Simulation summary

With PBEsol, we obtain for NbW3Mo8 (Cmmm) a mean atomic volume of 16 Å3/atom.
Calculations on LaPSe (Pnma) with r2SCAN yield a mean atomic volume of 24 Å3/atom.
With r2SCAN, we obtain for CaTiPbO5 (P-1) a mean atomic volume of 13 Å3/atom.
With r²SCAN+D3(BJ), we obtain for Sc2BiSbTe6 (Pm) a mean atomic volume of 32 Å3/atom.
With PBEsol, we obtain for La4Ga3Al (Pmm2) a mean atomic volume of 27 Å3/atom.
Calculations on Sc2ZrTi3Mn2P4 (Cm) with SevenNet-l3i5 (machine-learned potential) yield a mean atomic volume of 15 Å3/atom.
Calculations on D03 Fe3Co (Fm-3m) with PBEsol yield a mean atomic volume of 11 Å3/atom.
With r2SCAN, we obtain for Ti3SnC (P4/mbm) a mean atomic volume of 15 Å3/atom.
Calculations on Na2H6PtO6 (P-3) with vdW-DF-cx yield a mean atomic volume of 9 Å3/atom. Experiment gives it a volume of 9.33 Å³/atom (diffraction).
Calculations on Zr2Si2TeSe (P4mm) with r²SCAN+rVV10 yield a mean atomic volume of 20 Å3/atom.
With PET-MAD-S 1.6 (machine-learned potential), we obtain for FrTl2Cl3 (I4/mmm) a mean atomic volume of 38 Å3/atom.
With r2SCAN, we obtain for strontium selenate (I41/a) a mean atomic volume of 14 Å3/atom. In experiments on SrSeO4 (P21/c), the volume is 14.52 Å³/atom (diffraction).
Calculations on Al2In2SbTe3 (Imm2) with PBEsol yield a mean atomic volume of 26 Å3/atom.
With SevenNet-0 (machine-learned potential), we obtain for Ti8FeCoRh2 (I4/mmm) a mean atomic volume of 15 Å3/atom.
With PBEsol, we obtain for FrCsMn2Br6 (P-6m2) (remark: not the ground state) a mean atomic volume of 32 Å3/atom.
With PBEsol, we obtain for MgCd2Zn3O6 (P31m) a mean atomic volume of 13 Å3/atom.
Calculations on HfPo (P63/mmc) with WC yield a mean atomic volume of 25 Å3/atom. Experiment gives it a volume of 23.95 Å³/atom (diffraction).
With rVV10, we obtain for Ti2MnSe3S3 (Cm) a mean atomic volume of 21 Å3/atom.
With HSE06, we obtain for Zn2Cd2S3Se (Pmm2) a mean atomic volume of 23 Å3/atom.
Calculations on Pb4SnSe5 (Immm) with PET-OMat-S (machine-learned potential) yield a mean atomic volume of 30 Å3/atom.
With rVV10, we obtain for Zr2TiSn2Se10 (C2/m) a mean atomic volume of 26 Å3/atom.
With HSE06, we obtain for CaMgSe2 (Amm2) a mean atomic volume of 28 Å3/atom.
Calculations on Ti5TaRu6 (Immm) with PBEsol yield a mean atomic volume of 14 Å3/atom.
Calculations on Bi2In2Ga2Se9 (C2/m) with PET-OMat-S+D3(BJ) (machine-learned potential) yield a mean atomic volume of 25 Å3/atom.
Calculations on BaCaPb (P4/nmm) with r²SCAN+rVV10 yield a mean atomic volume of 39 Å3/atom.
With r2SCAN, we obtain for KLi2AcBi2 (P-3m1) a mean atomic volume of 32 Å3/atom.
With r²SCAN+rVV10+SOC, we obtain for Hf2AlSi2 (Immm) a mean atomic volume of 16 Å3/atom.
Calculations on ScPdCu2Ni2 (Imm2) with PBEsol yield a mean atomic volume of 13 Å3/atom.
With EAM (force field), we obtain for TiW8 (I4/mmm) a mean atomic volume of 16 Å3/atom.
Calculations on SrInP (P4/nmm) with HSE06 yield a mean atomic volume of 29 Å3/atom.
Calculations on MnFe7B8 (Cm) with PET-OMat-S (machine-learned potential) yield a mean atomic volume of 8 Å3/atom.
Calculations on HfPtAl (P-62m) with r2SCAN yield a mean atomic volume of 17 Å3/atom.